DFT results

Task: estimate the r2SCAN0 result for Rb2HfO3 (Cmcm).
Answer: computed least direct gap 6.24 eV, density 5.75 g/cm³ and energy above competing phases -48 meV/atom

Task: estimate the HSE06 hybrid DFT result for rhombohedral Cd₅S₄Se (R3m).
Answer: computed least direct gap 1.68 eV

Q: What does HSE06 hybrid DFT give for hexagonal Ba₃Nb₆O₂₆Si₄ (P6̄2m)?
A: The computed least direct gap is 3.87 eV.

Task: estimate the HSE06 hybrid DFT result for B3 CaO.
Answer: computed least direct gap 5.35 eV, density 2.63 g/cm³ and energy above competing phases 213 meV/atom
In experiments on CaO (NaCl structure, Fm-3m), the smallest direct gap is 6.88 eV (2 K, at X). In experiments on CaO (lime, Fm-3m), the density is 3.346 g/cm³ (single crystal, 298 K).

Task: estimate the HSE06 hybrid DFT result for sulvanite Cu₃S₄Ta.
Answer: computed least direct gap 3.48 eV, computed band gap with spin-orbit coupling 2.93 eV, density 4.78 g/cm³ and energy above competing phases -88 meV/atom
Experiment gives Cu3S4Ta (P-43m) a band gap of 2.83 eV (powder, optical spectroscopy).

Q: What does HSE06 hybrid DFT give for pyrochlore Dy₂O₇Pt₂ (remark: 4f levels left out)?
A: The computed least direct gap is 3.66 eV and the computed band gap with spin-orbit coupling is 3.07 eV.

Q: What does HSE06 hybrid DFT give for orthorhombic LiO₃Ta (Pnma)?
A: The computed least direct gap is 4.27 eV and the computed band gap with spin-orbit coupling is 4.27 eV.
When LiO3Ta (R3c) is measured, the smallest direct gap is 4.9 eV (298 K) and the band gap is 4.64 eV (optical absorption edge).

Q: What does HSE06 hybrid DFT give for tetragonal Br₅Cs₂In (I4mm)?
A: The computed least direct gap is 3.70 eV and the computed band gap with spin-orbit coupling is 3.57 eV.

Q: What does HSE06+D3 give for orthorhombic Bi₂S₃ (Pnma)?
A: The computed least direct gap is 1.92 eV, the density is 7.23 g/cm³ and the energy above competing phases is -90 meV/atom.
Measurements on it find a density of 7 g/cm³. Measurements on Bi2S3 (Pnma) find a smallest direct gap of 1.7 eV (electrodeposited film).

Q: What does HSE06 hybrid DFT give for tetragonal CdGa₄MnSe₈ (P4̄)?
A: The computed least direct gap is 2.58 eV and the computed band gap with spin-orbit coupling is 2.51 eV.

Task: estimate the HSE06 hybrid DFT result for hexagonal AsGaOSr (P6₃mc).
Answer: computed least direct gap 2.13 eV, computed band gap with spin-orbit coupling 2.03 eV, density 4.95 g/cm³ and energy above competing phases -93 meV/atom

Task: estimate the HSE06 hybrid DFT result for CaZn2As2 (P-3m1).
Answer: computed least direct gap 1.32 eV and computed band gap with spin-orbit coupling 1.19 eV

Task: estimate the HSE06 hybrid DFT result for CaSnO3 (Pnma).
Answer: computed least direct gap 4.28 eV and computed band gap with spin-orbit coupling 4.18 eV
Experimentally, it has an optical gap of 4.44 eV (perovskite).

Task: estimate the HSE06 hybrid DFT result for wurtzite MgSe.
Answer: computed least direct gap 3.69 eV
Measurements on MgSe (zinc blende, F-43m) find a band gap of 4.05 eV (300 K).

Task: estimate the HSE06 hybrid DFT result for Ba8V7O22 (R-3m).
Answer: computed least direct gap 0.74 eV and computed band gap with spin-orbit coupling 0.35 eV

Q: What does HSE06 hybrid DFT give for hexagonal AuLaO₂ (P6₃/mmc)?
A: The computed least direct gap is 3.84 eV.

Q: What does HSE06 hybrid DFT give for cubic BC₄LiN₄ (P4̄3m)?
A: The computed least direct gap is 8.13 eV.

Q: What does HSE06 hybrid DFT give for monoclinic BBaS₃ (P2₁/c)?
A: The computed least direct gap is 3.88 eV.

Task: estimate the HSE06 hybrid DFT result for orthorhombic HgMgSe₂ (Pmn2₁).
Answer: computed least direct gap 1.33 eV

Task: estimate the HSE06 hybrid DFT result for trigonal Ba₃Ga₃NbO₁₄Si₂ (P321).
Answer: computed least direct gap 5.36 eV, computed band gap with spin-orbit coupling 5.25 eV, density 5.02 g/cm³ and energy above competing phases -12 meV/atom

Q: What does HSE06 hybrid DFT give for Y2O2Se (P-3m1)?
A: The computed least direct gap is 3.43 eV.

Task: estimate the HSE06 hybrid DFT result for orthorhombic Te₃Tm₂ (Fddd) (remark: 4f levels left out).
Answer: computed least direct gap 1.09 eV

Q: What does HSE06 hybrid DFT give for trigonal As₂MnO₆ (P3̄1m)?
A: The computed least direct gap is 3.76 eV.

Task: estimate the HSE06 hybrid DFT result for rhombohedral Gd₆O₁₂Te (R3̄).
Answer: computed least direct gap 4.62 eV

Task: estimate the HSE06 hybrid DFT result for AgReF6 (P42/mcm).
Answer: computed least direct gap 1.95 eV

Q: What does HSE06 hybrid DFT give for monoclinic LaNaO₆SbSc (Pc)?
A: The computed least direct gap is 5.79 eV, the computed band gap with spin-orbit coupling is 5.73 eV, the density is 5.62 g/cm³ and the energy above competing phases is 10 meV/atom.

Task: estimate the r2SCAN meta-GGA result for Ca3Al2P4 (C2/c).
Answer: computed least direct gap 1.56 eV

Task: estimate the HSE06+D3 result for PdSeO4 (C2/c).
Answer: computed least direct gap 3.55 eV, density 4.88 g/cm³ and energy above competing phases 18 meV/atom

Task: estimate the HSEsol result for monoclinic Cs₃Er₅P₆S₂₄ (Cc) (remark: 4f levels left out).
Answer: computed least direct gap 3.30 eV and computed band gap with spin-orbit coupling 3.26 eV

Q: What does HSE06 hybrid DFT give for pyrochlore Lu2Ti2O7 (Fd-3m)?
A: The computed least direct gap is 4.36 eV.

Task: estimate the HSE06 hybrid DFT result for ZnRh2O4 (Fd-3m).
Answer: computed least direct gap 2.92 eV, density 7.26 g/cm³ and energy above competing phases -84 meV/atom
Measurements on ZnRh2O4 (Fd-3m) find a band gap of 2.2 eV (spinel, approximate value).

Q: What does HSE06 hybrid DFT give for trigonal BaBi₂O₆ (P3̄1m)?
A: The computed least direct gap is 2.85 eV.
In experiments on it, the band gap is 2.6 eV (powder, 295 K, diffuse reflectance).